Computed values

Within rVV10, CeOHI [R-3m, no. 166] is found to have a theoretical direct gap Eg,dir of 0.567 eV.
K3RbBeP2 (potassium rubidium beryllium phosphide) [R3m, no. 160] was studied in HSE06, where its theoretical direct gap Eg,dir equals 1.882 eV.
Within DD-r2SCANH, H3BOF4 [P-1, no. 2] is found to have a theoretical direct gap Eg,dir of 14.84 eV.
Within r2SCAN, ordered Cs0.6Li0.4Cl [Imm2, no. 44] (in the unit cell of Cs3Li2Br5) is found to have a theoretical direct gap Eg,dir of 5.212 eV.
Rb2NaAsCl6 [Fm-3m, no. 225] was studied in evGW0@r2SCAN, where its theoretical direct gap Eg,dir equals 5.545 eV and its median energy of optical transitions equals 10.95 eV.
Cs2CaH4 (cesium calcium hydride) [I4/mmm, no. 139] was studied in HSE06, where its theoretical direct gap Eg,dir equals 4.112 eV.
ordered Al2Sn0.5Si0.5Te [I-4, no. 82] (in the unit cell of Al4SnSiSe2) was studied in DD-RSH-CAM, where its theoretical direct gap Eg,dir equals 1.343 eV.
CdSnF6 [Fm-3m] (on the lattice of CaSnF6) was studied in HSE06, where its theoretical direct gap Eg,dir equals 5.906 eV.
Within r2SCAN, AcSBr [P4/nmm, no. 129] (-1.2% [001] uniaxial strain) is found to have a theoretical direct gap Eg,dir of 3.893 eV.
Within evGW0@r2SCAN, ordered GeS0.75Te0.25 [C2/m, no. 12] (remark: doubtful: the gap is so narrow that the bands may be crossed or inverted) is found to have a theoretical direct gap Eg,dir of 0.123 eV.
SrTiF6 (strontium titanium fluoride) [R-3m, no. 166] was studied in PBEsol, where its theoretical direct gap Eg,dir equals 4.497 eV.
Within HSE06, RbTlSe (rubidium thallium selenide) [R3m, no. 160] is found to have a theoretical direct gap Eg,dir of 2.262 eV.
Cs2MgH4 (cesium magnesium hydride) [I4/mmm, no. 139] (+1.6% axial strain along [100] at fixed cross-section) was studied in HSE06, where its theoretical direct gap Eg,dir equals 4.155 eV, its strain energy equals 0.547 meV/atom and its uniaxial normal stress (compression negative) equals 0.543 GPa.
Within PBEsol, Ba2MgSe3 (barium magnesium selenide) [Immm, no. 71] is found to have a theoretical direct gap Eg,dir of 1.936 eV.
Within HSE06, Ga2AlP3 [I-4m2] (+1.5% biaxial strain in the (001) plane, other dimensions held) is found to have a theoretical direct gap Eg,dir of 2.439 eV.
KAlSe2 [C2] was studied in DSH, where its theoretical direct gap Eg,dir equals 5.070 eV.
Within TM, K2MgGeS4 [I-42m, no. 121] is found to have a theoretical direct gap Eg,dir of 3.111 eV.
Within HSE06, Cd2HgS2Te [P3m1, no. 156] is found to have a theoretical direct gap Eg,dir of 0.204 eV.
Ba2LaAuO6 [Fm-3m] was studied in HISS, where its theoretical direct gap Eg,dir equals 4.395 eV.
Within WC, ZnO (zinc oxide) [P3m1, no. 156] ((0001)-plane biaxial strain: +2.4%) is found to have a theoretical direct gap Eg,dir of 0.556 eV. In the lab, unstrained ZnO (P63mc) shows a band gap of 3.3 eV (298 K).
CaCd2ZnSe4 (calcium cadmium zinc selenide) [R3m, no. 160] (external pressure of 1 GPa) was studied in HSE06, where its theoretical direct gap Eg,dir equals 1.808 eV.
Within PBEsol+D3, t-Se is found to have a theoretical direct gap Eg,dir of 0.957 eV. In experiments on it, the smallest direct gap is 1.95 eV (at an unstated temperature).
Within DD-r2SCANH, skippenite (Bi2Se2Te) [R-3m] (+3.6% shear strain between [1-100] and [11-20]) is found to have a theoretical direct gap Eg,dir of 1.133 eV. Experimentally, unstrained Bi2Se2Te (alloy, R-3m) has a band gap of 0.25 eV (ARPES at 10-80 K).
Within GW (G0W0 from r2SCAN), Na2YBiTe4 (sodium yttrium bismuth telluride) [P2/m, no. 10] is found to have a theoretical direct gap Eg,dir of 2.334 eV.
Within optB86b-vdW, LaCuS2 (lanthanum copper sulfide) [P3m1, no. 156] (+2.25% shear deformation between [0001] and [1-100]) is found to have a theoretical direct gap Eg,dir of 1.806 eV.
Within r2SCAN, B5PAs3Sb [R3m, no. 160] is found to have a theoretical direct gap Eg,dir of 1.720 eV.
In2Ga3AlAs6 (indium gallium aluminum arsenide) [Pmm2, no. 25] was studied in HISS, where its theoretical direct gap Eg,dir equals 1.349 eV.
Within AM05, CdBe4Te5 (cadmium beryllium telluride) [I-4m2, no. 119] is found to have a theoretical direct gap Eg,dir of 1.773 eV.
Within AM05, TlInSeCl6 [I-4, no. 82] is found to have a theoretical direct gap Eg,dir of 2.430 eV.
RbSbTe2 [R-3m] was studied in r2SCANh, where its theoretical direct gap Eg,dir equals 1.779 eV.
Within HISS, InAl2N3 [Cc] is found to have a theoretical direct gap Eg,dir of 4.085 eV.
Within LAK, RbCdClBr2 [P21/m] (+1.5% biaxial strain in the (001) plane) is found to have a theoretical direct gap Eg,dir of 3.853 eV.